Calculated properties

With r2SCAN+U, we obtain for CuRu3O12 (R3c, No. 161) a mean atomic volume of 18.6 Å³ per atom.

With r2SCAN, we obtain for LaYB8 (P42/mnm, No. 136) a mean atomic volume of 10.7 Å³ per atom.

With r2SCAN+rVV10, we obtain for Cu2ZnAs2 (I4/mmm, No. 139) a mean atomic volume of 16.0 Å³ per atom.

Calculations on NiZn2Al (Pm, No. 6) with r2SCAN yield a mean atomic volume of 13.2 Å³ per atom.

With r2SCAN+rVV10, we obtain for In2VTe4 (P-3m1, No. 164) a mean atomic volume of 33.0 Å³ per atom.

Calculations on YFeInGaN4 (P21) with r2SCAN yield a mean atomic volume of 13.8 Å³ per atom.

Calculations on ZrMnAu2 (F-43m, No. 216) with r2SCAN yield a mean atomic volume of 17.6 Å³ per atom.

Calculations on LaNi2Ag3Sb4 (Pc, No. 7) (spin polarisation off) with r2SCAN+rVV10 yield a mean atomic volume of 21.2 Å³ per atom.

With r2SCAN+rVV10, we obtain for V2SiSe5 (C2/m) a mean atomic volume of 22.2 Å³ per atom.

With r2SCAN, we obtain for Sc4Mg3Ag3 (P21/m, No. 11) a mean atomic volume of 20.8 Å³ per atom.

Calculations on Al2HfSe5 (P21/m, No. 11) with r2SCAN+rVV10 yield a mean atomic volume of 24.0 Å³ per atom.

Calculations on FeF3 (Cmcm, No. 63) with r2SCAN+U yield a mean atomic volume of 11.4 Å³ per atom. Experimentally, FeF3 (R-3c) has a volume of 12.98 Å³/atom (diffraction).

With r2SCAN+U, we obtain for Fe3O4 (Ama2, No. 40) a mean atomic volume of 10.9 Å³ per atom. As measured, Fe3O4 (Fd-3m) has a volume of 10.56 Å³/atom (diffraction).

With r2SCAN, we obtain for modified-fluorite RuO2 a mean atomic volume of 9.5 Å³ per atom. Experiment gives RuO2 (P42/mnm) a volume of 10.45 Å³/atom (diffraction).

Calculations on Ag2GaBO4 (P21/c, No. 14) with r2SCAN yield a mean atomic volume of 11.3 Å³ per atom.

Calculations on Ag5S3 (C2, No. 5) with r2SCAN+rVV10 yield a mean atomic volume of 19.8 Å³ per atom.